DFT results

(001)-oriented Fe surface [Fm$\bar{3}$m, cubic], 3.4 Å thick
functional: DFT (PBE)
remark: doubtful
E$_{vac}$ − E$_{F}$: 4.88 eV
lab value: Fe (Im-3m): work function = 4.67 eV ((001) face)

(11$\bar{2}$0)-oriented CdZnO$_{2}$ surface [R3m, rhombohedral], 3.4 Å thick
functional: MACE-MPA-0+D3(BJ) (machine-learned potential)
surface energy: 0.80 J m-2

CaCN$_{2}$ [R$\bar{3}$m, rhombohedral]
functional: DFT (PBE)
average volume per atom: 14.9 Å³ per atom
lab value: volume = 14.54 Å³/atom (diffraction)

wurtzite GaN [P6$_{3}$mc, hexagonal], Mn dopant on a Ga site (Mn$_{Ga}$), on 1 of 18 sublattice sites
functional: MACE-MPA-0 (machine-learned potential)
ΔE$_{sub}$: 1.36 eV

HfMoSi [Pnma, orthorhombic]
functional: DFT (PBE)
average volume per atom: 16.6 Å³ per atom

MgZn$_{2}$S$_{2}$Se [P3m1, trigonal], neutral Mg self-interstitial (Mg$_{i}$), biaxially strained by +1.5% in the (0001) plane (ordered-cell indices), supercell of 24 atoms
functional: DFT (PBE)
calculated largest eigenvalue gap in the neighborhood of the Fermi level: 0.647 eV
calculated energy separation between the highest filled and lowest empty states: 0.132 eV

Zr3SnC4 [P-43m]
functional: WC
remark: doubtful: it includes the strain energy of another functional's geometry
excess enthalpy over a mechanical mixture of F$\bar{4}$3m ZrC and F$\bar{4}$3m SnC: 80.2 meV/atom

PdTa2S3Se3 [Cm]
functional: PBE+D3(BJ)
average volume per atom: 20.0 Å³ per atom

Ir9Ag2Cu [Pm]
functional: SevenNet-l3i5 (machine-learned potential)
formation enthalpy: 0.10 eV/atom

IrMoO5 [Amm2]
functional: PET-OMAD-S (machine-learned potential)
lowest Γ-point phonon frequency excluding acoustic modes (imaginary reported as negative): 86.65 1/cm

Ba$_{2}$PbO$_{4}$ [Pbam, orthorhombic]
functional: HSE06@PBE
calculated band gap E$_{g}$: 2.33 eV
lab value: Ba2PbO4 (I4/mmm): optical gap = 1.45 eV (from a Tauc plot, at an unstated temperature, by diffuse reflectance, on a powder)

Ge$_{2}$NBr, two-dimensional crystal
functional: SevenNet-0 (machine-learned potential)
formation enthalpy: -0.15 eV/atom

(10$\bar{1}$0)-oriented wurtzite SiGe surface [P6$_{3}$mc, hexagonal], H-terminated 10.3 Å slab
functional: PBE0@PBE
calculated band gap E$_{g}$: 2.07 eV
lab value: Si0.5Ge0.5 (alloy, amorphous): optical gap = 1.43 eV (film, hydrogenated a-Si,Ge:H, about 50 at.% Ge, magnetron sputtered, Tauc plot)

Si$_{2}$GeSn [R3m, rhombohedral], As dopant on a Sn site (As$_{Sn}$), on 1 of 7 sublattice sites
functional: LAK
remark: doubtful
ΔE$_{sub}$: 0.17 eV

Ti$_{2}$V$_{4}$TaNbSi$_{8}$ [Amm2, orthorhombic]
functional: DFT (PBEsol)
average volume per atom: 14.1 Å³ per atom

(100)-oriented α-cristobalite GeO$_{2}$ surface, 7.5 Å thick
functional: PBEsol+D3(BJ)
E$_{vac}$ − E$_{CBM}$: 4.86 eV

(010)-oriented Sn$_{2}$Ge$_{2}$SeTe$_{3}$ surface [Cm, monoclinic], 10.8 Å thick
functional: DFT (PBE)
VBM depth below vacuum: 4.68 eV

Pb, (0001)-oriented slab, about 15 Å thick, with antimony in place of the outermost lead
functional: DFT (PBEsol)
DOS within ~0.2 eV of E$_{F}$: 0.628 states/eV per atom

SnGe3S2Te2 [Pm]
functional: DFT (PBE)
bulk modulus B$_{0}$: 22 GPa

WMo$_{2}$VS$_{8}$ [Pmm2, orthorhombic], As dopant on a S site (As$_{S}$) (next to 1 Mo and 2 W), doped with 12.5% arsenic
functional: DFT-LDA
remark: doubtful
DOS within ~0.4 eV of E$_{F}$: 0.474 states/eV per atom

InGa$_{3}$S$_{4}$, two-dimensional crystal
functional: r2SCAN meta-GGA
remark: doubtful
E$_{vac}$ − E$_{CBM}$: 3.80 eV

SnSiO$_{4}$ [Cmmm, orthorhombic]
functional: DFT (PBEsol)
modulus of rigidity (Hill average): 128.1 GPa
E$_{VRH}$: 326.4 GPa
Poisson's ratio from the Hill-averaged bulk and shear moduli: 0.275
longitudinal wave velocity of the polycrystalline aggregate: 8.384 km s⁻¹
aggregate shear-wave velocity V$_{S}$: 4.674 km s⁻¹
elastic Debye temperature θ$_{D}$: 720.4 K

SnNb2S6 [C2/m], sheet, 1 layer
functional: PBE+D3(BJ)
average distance from each atom to its closest neighbor: 2.506 angstrom
separation of the outermost nuclei along the surface normal: 3.866 angstrom
a-axis length: 3.203 angstrom
unit-cell parameter b: 20.09 angstrom

ferroelectric LiNbO$_{3}$, neutral Li vacancy (V$_{Li}$), supercell of 40 atoms
functional: DFT (PBE)
calculated largest eigenvalue gap in the neighborhood of the Fermi level: 3.326 eV
calculated energy separation between the highest filled and lowest empty states: 0.000 eV
lab value: undoped LiNbO3 (R3c): optical gap = 3.85 eV (optical absorption)

GeBi2Te4 [R-3m], sheet, 2 layers
functional: r2SCAN+rVV10
electron effective mass m*: 0.10 mₑ

Ga$_{2}$BAsSb$_{2}$ [Imm2, orthorhombic]
functional: DFT-LDA
DOS within ~0.2 eV of E$_{F}$: 0.071 states/eV per atom

MoSeTe, sheet
functional: DFT (PBE)
electron effective mass m*: 0.62 mₑ

(010)-oriented MgZnO$_{2}$ surface [Pmc2$_{1}$, orthorhombic], 5.6 Å thick
functional: DFT (PBEsol)
average distance from each atom to its closest neighbor: 1.892 angstrom
distance between the top and bottom atomic planes of the slab: 3.761 angstrom
minimum interatomic distance: 1.886 angstrom

TiTaNbC$_{3}$ [P3m1, trigonal]
functional: PET-OMat-S (machine-learned potential)
modulus of rigidity (Hill average): 175.3 GPa
E$_{VRH}$: 435.4 GPa
C11: 510.3 GPa
C12: 159.7 GPa
C13: 178.8 GPa
C33: 471.8 GPa

HfGeSi4N8 [Pm]
functional: DFT (PBE)
remark: doubtful: it includes the strain energy of another functional's geometry
excess enthalpy over a mechanical mixture of P21/m GeSi$_{2}$N$_{4}$ and P21/m HfSi$_{2}$N$_{4}$: 30.90 meV/atom

(11$\bar{2}$0)-oriented CoAl surface [R$\bar{3}$m, rhombohedral], 9.4 Å thick
functional: DFT (PBEsol)
E$_{vac}$ − E$_{F}$: 4.20 eV

rock salt TiN [Fm$\bar{3}$m, cubic], C dopant on a N site (C$_{N}$), on 1 of 16 sublattice sites
functional: PW91
DOS within ~0.4 eV of E$_{F}$: 0.410 states/eV per atom